{"formula": "ordered Mg0.5Zn0.5SiO3", "sg": "#8", "xc": "DFT (PBEsol)", "remark": "doubtful: the cell and its end members may not have kept one structure", "mixing energy relative to MgSiO3 and ZnSiO3 in the C2/m structure [meV per atom]": 10.41}
{"formula": "FeNbO4", "sg": "Cmmm", "case": "F substituting for O (next to 1 Fe and 2 Nb), 1 in 24", "xc": "DFT (PBE)", "a-axis lattice constant [Å]": 6.539, "b-axis lattice constant [Å]": 6.833, "c-axis lattice parameter [Å]": 3.084, "⟨dNN⟩ (dopant site, 3-fold coordination) [Å]": 2.221, "ΔV_atom/V_atom [%]": 1.240}
{"formula": "CdHgSSe", "sg": "R3m", "case": "(11-20) surface, 8.6 Å film", "xc": "r2SCAN meta-GGA", "valence band maximum below the vacuum level [eV]": 5.89}
{"formula": "Zn2MgO3", "sg": "#8", "xc": "PBE+D2", "remark": "doubtful: it includes the strain energy of another functional's geometry", "ΔEf [eV per atom]": -1.90}
{"formula": "MgMn3C", "sg": "#221", "xc": "DFT (PBEsol)", "remark": "doubtful", "Hill shear modulus [GPa]": 71.68, "modulus of elasticity (Hill average) [GPa]": 176.0, "elastic stiffness c12 [GPa]": 46.15, "Poisson's ratio νH in the Hill approximation": 0.228, "longitudinal acoustic velocity (polycrystalline average) [km/s]": 5.878, "shear sound speed (polycrystalline) [km/s]": 3.490}
{"formula": "beta-Ge3N4", "sg": "P63/m", "case": "(0001) surface, 7.8 Å film", "xc": "DFT (PBEsol)", "CBM depth below vacuum [eV]": 5.28}
{"formula": "Ni2TlS2", "sg": "I4/mmm", "case": "(101) surface, 3.6 Å film", "xc": "DFT-LDA", "remark": "doubtful: it includes the strain energy of another functional's geometry", "surface energy per unit area [J m⁻²]": 0.60}
{"formula": "In2CS(11-20) surface", "sg": "#160", "case": "film 3.8 angstroms in thickness", "xc": "DFT-LDA", "remark": "doubtful: it includes the strain energy of another functional's geometry", "surface energy per unit area [J m⁻²]": 0.87}
{"formula": "ScNi2Si2", "sg": "I4/mmm", "case": "(100) surface, 7.6 Å film", "xc": "DFT (PBE)", "calculated electronic band gap [eV]": 0.00}
{"formula": "VO2(R)", "case": "(100) surface plane, film 6.8 angstroms in thickness", "xc": "r2SCAN meta-GGA", "DOS near EF (about ±0.2 eV) [states/eV per atom]": 0.345, "spin polarization near the Fermi level [%]": 100, "largest single-site spin moment (m_max) [Bohr magnetons]": 1.223}
{"formula": "MgSiO3", "sg": "C2/m", "case": "(100) surface, 10.3 Å film", "xc": "HSE06@PBE", "calculated electronic band gap [eV]": 5.03, "experiment": "bulk MgSiO3 (enstatite, Pbca): band gap 8.8 eV (300 K, normal-incidence specular reflectance)"}
{"formula": "HgSbSeS2", "case": "sheet", "xc": "DFT (PBEsol)", "valence band maximum below the vacuum level [eV]": 5.83}
{"formula": "Pd2KO3", "sg": "#166", "case": "N_O center, substituted fraction x = 1/12", "xc": "DFT (PBE)", "a-axis lattice constant [Å]": 6.215, "c-axis lattice parameter [Å]": 18.61, "⟨dNN⟩ (dopant site, 3-fold coordination) [Å]": 1.983, "ΔV_atom/V_atom [%]": 0.154}
{"formula": "ordered Hg0.2Mg0.8S", "sg": "#8", "case": "Br_S center (site 2 of 5), substituted fraction x = 1/15", "xc": "r2SCAN meta-GGA", "a-axis lattice constant [Å]": 7.020, "b-axis lattice constant [Å]": 4.053, "c-axis lattice parameter [Å]": 16.94, "⟨dNN⟩ (dopant site, 4-fold coordination) [Å]": 2.897, "ΔV_atom/V_atom [%]": 2.565}
{"formula": "CaF2-type CoSi2", "xc": "DFT (PBEsol)", "DOS near EF (about ±0.2 eV) [states/eV per atom]": 0.339, "average Fermi velocity [10⁵ m/s]": 7.560}
{"formula": "rock salt TaC(110) surface", "case": "film 4.8 angstroms in thickness", "xc": "DFT-LDA", "DOS near EF (about ±0.2 eV) [states/eV per atom]": 0.683}
{"formula": "Ti3W3Al2C4", "sg": "P-3m1", "case": "Hf substituting for W (3-fold site), 11.1% Hf", "xc": "DFT-LDA", "DOS near EF (about ±0.4 eV) [states/eV per atom]": 0.385}
{"formula": "monoclinic HfO2(010) surface", "case": "film 5.2 angstroms in thickness", "xc": "HSE06@PBE", "calculated direct band gap [eV]": 3.437, "experiment": "bulk HfO2 (monoclinic, P21/c): smallest direct gap 5.61 eV (powder, 300 K, diffuse reflectance)"}
{"formula": "PbCdTe2", "sg": "R-3m", "case": "(11-20) surface, 6.5 Å film", "xc": "DFT (PBEsol)", "CBM depth below vacuum [eV]": 4.45}
{"formula": "CoFeMn(100) surface", "sg": "#42", "case": "film 6.8 angstroms in thickness", "xc": "DFT (PBE)", "magnetic moment [μB per atom]": 2.17}
{"formula": "PdSr2O3(100) surface", "sg": "#71", "case": "film 3.6 angstroms in thickness", "xc": "DFT (PBE)", "valence band maximum below the vacuum level [eV]": 1.65}
{"formula": "orthorhombic MgSiN2", "sg": "Pna21", "case": "(010) surface, 9.7 Å film", "xc": "DFT (PBE)", "valence band maximum below the vacuum level [eV]": 5.47}
{"formula": "ordered Mg2.5Zn0.5SiO5", "sg": "#12", "xc": "DFT (PBE)", "theoretical density [g/cm3]": 3.453, "avg. NN distance rNN [Å]": 1.814, "a-axis lattice constant [Å]": 9.202, "b-axis lattice constant [Å]": 9.111, "c-axis lattice parameter [Å]": 4.624, "β (conventional cell) [degrees]": 90.09}
{"formula": "ZnCaBaN2", "sg": "#63", "xc": "DFT-LDA", "V/N [Å³ per atom]": 18.3}
{"formula": "Si3C2", "sg": "R-3m", "case": "neutral C-on-Si antisite (next to 1 C), 40-atom cell, Si-rich", "xc": "DFT (PBE)", "defect formation enthalpy ΔHf [eV]": -0.53}
{"formula": "Ti2GeSi3", "sg": "C2", "case": "(100) surface, 4.2 Å film", "xc": "DFT (PBE)", "DOS near EF (about ±0.2 eV) [states/eV per atom]": 0.608}
{"formula": "FeCo", "case": "(100)-oriented slab, ≈8 Å thick, Fe → Mn substitution at the outermost Fe sites", "xc": "DFT (PBE)", "avg. NN distance rNN [Å]": 2.408, "separation of the outermost nuclei along the surface normal [Å]": 7.461, "nearest-neighbour distance from a substitution site to the rest of the slab [Å]": 2.536}
{"formula": "rock salt LaSe", "sg": "#225", "case": "V_Se^{×} center, simulation box of 32 atoms", "xc": "DFT-LDA", "mean outward NN displacement Δr around the defect [Å]": 0.026, "maximum host-atom displacement Δr_max [Å]": 0.026}
{"formula": "WNb(010) surface", "sg": "#65", "case": "film 15.9 angstroms in thickness", "xc": "r2SCAN meta-GGA", "E_vac − EF [eV]": 4.64}
{"formula": "In3NPAs", "sg": "#156", "case": "O_N center, substituted fraction x = 1/4", "xc": "rSCAN", "DOS near EF (about ±0.4 eV) [states/eV per atom]": 0.095}
{"formula": "lautite (CuAsS)", "case": "Te_S center, substituted fraction x = 1/8", "xc": "DFT-LDA", "DOS near EF (about ±0.4 eV) [states/eV per atom]": 0.123}
{"formula": "Zn2HgTe3(11-20) surface", "sg": "#156", "case": "film 8.8 angstroms in thickness", "xc": "DFT (PBEsol)", "surface energy per unit area [J m⁻²]": 0.24}